When BaIn2SnO6 [R-3, No. 148] (cell parameters taken from SrIn2SnO6) is calculated with HSE, the calculated minimum direct band gap is 4.264 eV.

We ran optB88-vdW on MgSn3PbSe5 [Cm, No. 8] and found that its calculated minimum direct band gap is 0.618 eV.

We ran PBEsol0 on C9H4IN3S2 [P21/c, No. 14] and found that its calculated minimum direct band gap is 3.233 eV.

When Li2C2N2SeS [Pm, No. 6] is calculated with SCAN0, the calculated minimum direct band gap is 6.254 eV.

When RbVBr6 [F-43m, No. 216] (+1.5% strain applied along the [001] axis) is calculated with vdW-DF-cx (remark: doubtful: the gap is so narrow that the bands may be crossed or inverted), the calculated minimum direct band gap is 0.115 eV.

We ran HSE on Cs2CoSeSF [Cm, No. 8] (uniaxially strained by +2% along [11-20], zero transverse strain) and found that its calculated minimum direct band gap is 1.965 eV, its strain-induced change in total energy is 2.617 meV/atom and its stress along the uniaxial loading direction (positive for tension) is 1.771 GPa.

We ran SCAN+rVV10 on CaLiP [P63/mmc, No. 194] and found that its calculated minimum direct band gap is 1.913 eV.

When MgGa2Te4 [I422, No. 97] is calculated with r²SCAN (remark: doubtful: the gap is so narrow that the bands may be crossed or inverted), the calculated minimum direct band gap is 0.214 eV.

When Mg2SnS4 [Fd-3m] is calculated with HSE, the calculated minimum direct band gap is 1.550 eV and the directionally averaged hole effective mass (harmonic mean) is 0.441 m0. Experiment gives Mg2SnS4 (orthorhombic, Pnma) a band gap of 2.05 eV (approximate).

We ran HSE on Sr2LuAsO6 [C2/m, No. 12] and found that its calculated minimum direct band gap is 5.519 eV.

We ran sX-LDA on GeTiO3 [P4mm] and found that its calculated minimum direct band gap is 3.999 eV and its median energy of optical excitations is 7.876 eV.

We ran HSE on MgIn2SiN4 [I-42m, No. 121] and found that its calculated minimum direct band gap is 2.610 eV.

When Ba2ZnN2 [I4/mmm, No. 139] is calculated with HSE06@PBE, the calculated minimum direct band gap is 1.401 eV.

We ran GW (G₀W₀@HSE06) on Li6PO5I [F-43m, No. 216] ((001) in-plane biaxial strain of +2%) and found that its calculated minimum direct band gap is 8.188 eV.

We ran SCAN+rVV10 on InGaAl5P7 [R3m, No. 160] (+2% equibiaxial strain in (0001), other strain components zero) and found that its calculated minimum direct band gap is 1.617 eV.

When Cd2SnSe3S [Cm, No. 8] (+1.2% strain applied along the [001] axis) is calculated with PBEsol+D3(BJ), the calculated minimum direct band gap is 1.239 eV.

When MgZn2O3 [P-3m1, No. 164] ((0001) in-plane biaxial strain of +0.8%) is calculated with WC, the calculated minimum direct band gap is 1.778 eV. As measured, MgZn2O3 (alloy, P63mc) has a band gap of 3.99 eV (film, optical transmission).

When Na2Al2As3 [P21/c, No. 14] is calculated with vdW-DF2, the calculated minimum direct band gap is 1.296 eV.

We ran HSE on GePtS3Se [Pm, No. 6] and found that its calculated minimum direct band gap is 1.816 eV.

When La2ScLuO6 [Pm, No. 6] (cell parameters taken from La2YLuO6) is calculated with HSE, the calculated minimum direct band gap is 5.595 eV.

We ran SCAN on CaNb2S6 [C2/m, No. 12] (-3% strain applied along the [100] axis) and found that its calculated minimum direct band gap is 1.257 eV.

We ran HSEsol on CdZn3Se4 [P-4m2, No. 115] and found that its calculated minimum direct band gap is 2.003 eV. When CdZn3Se4 (alloy, F-43m) is measured, the band gap is 2.46 eV (film, 15 K, photoluminescence).

When C4H5NO4Se [P-1] (+1.6% uniaxial strain along [010]) is calculated with HSE06+D3(BJ), the calculated minimum direct band gap is 4.781 eV.

We ran r²SCAN on Ba4SiGe3N8 [P-4] and found that its calculated minimum direct band gap is 3.117 eV.

We ran N12-SX on Se2S [P1, No. 1] ((001) in-plane biaxial strain of -1.2%) and found that its calculated minimum direct band gap is 2.484 eV.

We ran HSE on K3GaP2 [C2/c] and found that its calculated minimum direct band gap is 2.129 eV.

When Bi3SbSeTe5 [R3m, No. 160] ((0001) in-plane biaxial strain of +1%) is calculated with HSE06+D3, the calculated minimum direct band gap is 0.703 eV, the strain-induced change in total energy is 1.469 meV/atom and the mean biaxial stress (tension positive) is 0.719 GPa.

When Sr2Sc2Se5 [Ima2, No. 46] is calculated with HSE, the calculated minimum direct band gap is 2.234 eV.

When wurtzite CdS ([0001]–[11-20] shear strain: +3%) is calculated with GGA-PBEsol, the calculated minimum direct band gap is 1.052 eV. When unstrained CdS (hexagonal, P63mc) is measured, the band gap is 2.42 eV.

When Pb5SnS5Se [Pm, No. 6] (+1% strain applied along the [100] axis) is calculated with HSE, the calculated minimum direct band gap is 0.692 eV.

We ran HSE06@PBE on calcite-type InBO3 [R-3c] (-2% uniaxial strain along [1-100]) and found that its calculated minimum direct band gap is 5.174 eV.

We ran MN12-SX on GeTe2 [Pa-3] (on the lattice of PbTe2) and found that its calculated minimum direct band gap is 1.221 eV.